We ran r²SCAN on InNi₅Sc₁₂ (space group #71) and found that its total magnetic moment per atom is 0.0 μ_B/atom.
We ran r²SCAN+U on Li₂NiTi₄O₂₀P₄ (space group #2) and found that its volume per atom is 11 Å³ per atom.
Experimentally, MgTe (phase not stated) has a cohesive energy of 571 kJ/mol (heats of formation). Experimentally, MgTe (wurtzite, P63mc) has a density of 3.85 g/cm³. When MgTe (space group #216) is calculated with r²SCAN+rVV10, the density is 3.78 g cm⁻³, the energy relative to competing phases is -492 meV per atom and the cohesive energy E_c is 3.19 eV/atom.
When Sb₂TeS₅ (space group #63) is calculated with r²SCAN+D4, the density is 3.67 g cm⁻³ and the energy relative to competing phases is 115 meV per atom.
We ran r²SCAN on GeSiS4 (space group I-4) and found that its optical dielectric constant calculated with r2SCAN is 5.15.
As measured, VFeO4 (Cmcm) has a volume of 11.86 Å³/atom (diffraction). When VFeO₄ (space group #63) is calculated with r²SCAN+U, the volume per atom is 12 Å³ per atom.
When MoAl₂O₆ (space group #136) is calculated with HSE, the ion-clamped dielectric constant is 4.74, the lowest Γ-point optical vibrational wavenumber is 72 cm^-1 and the frequency of the highest optical mode at the Γ point (LO–TO splitting included) is 897 cm^-1.
We ran r²SCAN on Nd4Sb3 (space group I-43d) and found that its unscreened plasma frequency ω_p from the r²SCAN functional is 2.35 eV, its r2SCAN resistivity of a square wire of width 8 nm at 300 K is 166.6 μΩ cm, its r2SCAN electron-phonon resistivity at 77 K in the Ziman approximation is 29.43 μΩ cm, its r2SCAN Drude scattering time τ at 300 K is 6.3 fs, its phonon-limited (1/ρ)(dρ/dT) at T = 300 K from r2SCAN is 0.344 % per K and its r2SCAN electrical resistivity anisotropy ratio (max/min) is 1.00.
We ran HSE on Sn₂CdMgP₄ (space group #82) and found that its theoretical band gap is 1.7 eV.
We ran G0W0 from r²SCAN on NaCa2N (space group R3m) and found that its τ_e at 2 eV (G₀W₀) is 3.5 fs, its electron IMFP at 2 eV (G0W0) is 1.3 nm, its electron IMFP at 5 eV (G0W0) is 0.4 nm, its hot-hole lifetime at 2 eV (G0W0) is 10.0 fs and its G0W0 hole inelastic mean free path at 2 eV is 1.2 nm.
When Lu₂TeO₆ (space group #136) is calculated with r²SCAN, the bulk modulus B_0 is 178 GPa.
When Bi₃Sc₄Se (space group #123) (element: Se) is calculated with r²SCAN+rVV10, harmonic, the frequency of the lowest-lying optic mode at the Brillouin-zone centre (r²SCAN, imaginary taken as negative) is 42 cm^-1, the highest Γ-point phonon frequency without LO-TO splitting (r2SCAN) is 239 cm^-1, the ω_min at cell-doubling q-points (r2SCAN, negative if imaginary) is 25 cm^-1, the largest-magnitude imaginary frequency in the r2SCAN phonon spectrum (shown as negative, 0 if none) is 0 cm^-1, the r²SCAN maximum phonon frequency ω_max is 254 cm^-1 and the mean phonon wavenumber at the r²SCAN level is 135 cm^-1.